At the GGA-PBEsol level, BeCa$_{2}$O$_{3}$ in Imm2 (remark: doubtful: two programs disagree under PBEsol) shows a Voigt–Reuss–Hill shear modulus of 37.22 GPa, a Young's modulus (Voigt–Reuss–Hill average) of 99.60 GPa, a Poisson's ratio (Hill) of 0.338, a longitudinal sound velocity v$_{l}$ (polycrystalline) of 6.736 km/s, an aggregate shear-wave velocity V$_{S}$ of 3.332 km/s and a θ$_{D}$^el of 495.9 K.
According to PET-OMAD-S (machine-learned potential), In7N3As3Sb in Imm2 (-2.4% uniaxial strain along [001], other dimensions held) has a lowest optical phonon frequency at Γ (imaginary shown as negative) of 28.46 cm-1.
At the LDA level, Zn$_{3}$In$_{2}$O$_{6}$ in R3m shows a calculated VBM–CBM gap of 0.5 eV. When Zn3In2O6 (lamellar, wurtzite-type ZnO slabs interspersed with InO3 lamella, R-3m) is measured, the band gap is 2.6 eV.
According to HSE06+BSE, ordered Ba$_{0.5}$Ca$_{0.5}$S in P6$_{3}$/mmc has a n(589 nm) with excitonic effects of 2.423.
According to r²SCAN, ZrGe$_{2}$O$_{6}$ in P-31m has an orientationally averaged effective hole mass (harmonic average) of 1.918 m_0.
According to HSE, ordered SrTe$_{0.2}$Se$_{0.8}$ in I4/mmm (at 1 GPa) has an a-axis lattice constant of 4.470 angstrom, a cell parameter along the c axis of 31.52 angstrom, a crystallographic density D$_{x}$ of 4.648 g/cc, a mean distance to the closest neighbouring atom of 3.104 angstrom and a mean distance d$_{avg}$ of the 6 nearest atoms from the Te site of 3.198 angstrom.
According to HSE, WZ InP (-2.4% biaxial strain in the (11-20) plane) has a calculated VBM–CBM gap of 1.6 eV. In experiments on InP (P63mc), the band gap is 1.42 eV (nanostructure, 300 K, photoluminescence).
According to SevenNet-0 (machine-learned potential), NaBaAgSnSe$_{4}$ in I-4 has a Voigt–Reuss–Hill shear modulus of 6.06 GPa, a Young's modulus (Voigt–Reuss–Hill average) of 16.90 GPa, a second-order elastic constant C$_{11}$ of 46.94 GPa, a second-order elastic constant C$_{12}$ of 24.80 GPa, a second-order elastic constant C$_{13}$ of 18.44 GPa and a second-order elastic constant C$_{33}$ of 31.90 GPa.
At the GGA-PBEsol level, Ta$_{4}$NiAl in I422 (remark: doubtful) shows a phonon-limited basal-plane resistivity at 300 K of 101.9 μΩ·cm, a phonon contribution to the c-axis resistivity at 300 K of 96.27 μΩ·cm, an electron-phonon interaction constant lambda of 1.121 and an electron mean free path at 300 K of 1.398 nm.
According to PBEsol0, BaCaAuP in F-43m has a calculated minimum vertical band gap of 1.875 eV.
According to vdW-DF2, ordered Ga$_{0.5}$Al$_{0.5}$BP$_{2}$ in Amm2 has an orientationally averaged effective hole mass (harmonic average) of 0.277 m_0.
At the r²SCAN level, NiAs-type AlAs in P6$_{3}$/mmc shows an a-axis lattice constant of 3.761 angstrom, a cell parameter along the c axis of 5.901 angstrom, a crystallographic density D$_{x}$ of 4.681 g/cc, a mean distance to the closest neighbouring atom of 2.625 angstrom, a minimum first-shell distance around Al of 2.625 angstrom and a longest Al–neighbour distance in the first coordination sphere of 2.625 angstrom. Measurements on AlAs (F-43m) find a density of 3.73 g/cm³ (300 K).
At the r2SCAN+D3(BJ) level, Cs$_{6}$OSe$_{2}$ in P-3m1 shows a formation energy per atom of -1.3 eV per atom.
According to r²SCAN, Pt2Te in P63/mmc (+3% uniaxial strain along [1-100]) has a mean ε$_{trans}$ of -1.160 %.
At the HSE level, NdGeBi in Cmcm shows a calculated VBM–CBM gap of 0.0 eV.
At the HSEsol level, AlYPd$_{2}$ in P4/mmm (remark: without LO-TO splitting) shows a highest optical phonon frequency at Γ of 259 cm-1.